VCr4GaGe2 in I4/mcm, No. 140; DFT-r2SCAN; theoretical energy band gap 0.00 eV
Ru2CuAu in Pmm2; DFT-r2SCAN; theoretical energy band gap 0.00 eV
LiBaI3 in Imma, No. 74; DFT-HSE06; theoretical energy band gap 4.08 eV
RbLa2Br5 in I4/mcm, No. 140; r2SCAN+rVV10; theoretical energy band gap 0.33 eV
Ca2Mg3CdAs4 in P3m1; DFT-HSE06; theoretical energy band gap 1.81 eV
NaLaAu2Si2 in P-3m1; DFT-PBE; theoretical energy band gap 0.00 eV
P4N2H4S5 in P1, No. 1; r2SCAN+D4; theoretical energy band gap 2.64 eV
V2Os5AlB2 in P4/mbm, No. 127; DFT-PBE; theoretical energy band gap 0.00 eV
BaPbTiO4 in P2_1, No. 4; DFT-HSE06; theoretical energy band gap 4.32 eV
Er2TiIr2Si3 in Cmcm, No. 63; DFT-r2SCAN (remark: 4f levels left out); theoretical energy band gap 0.00 eV
YBiTe3 in R-3m, No. 166, start: r²SCAN; GW (G₀W₀@r2SCAN); theoretical energy band gap 1.25 eV
Ba2ZnWO6 in Fm-3m, No. 225; DD-r2SCANH with spin-orbit coupling; theoretical energy band gap 5.30 eV
LiRhBe8 in P-6m2, No. 187; DFT-PBE; theoretical energy band gap 0.00 eV
orthorhombic FeSi2; DD-r2SCANH; theoretical energy band gap 1.21 eV; vs experimental value: band gap = 0.81 eV (beta (orthorhombic), single crystal, 4 K, optical transmission)
ordered YBr0.5Cl2.5 in Pm, No. 6; DFT-HSE06; theoretical energy band gap 4.96 eV
Fr2InBr5 in P4/mmm, No. 123; DFT-r2SCAN; theoretical energy band gap 2.38 eV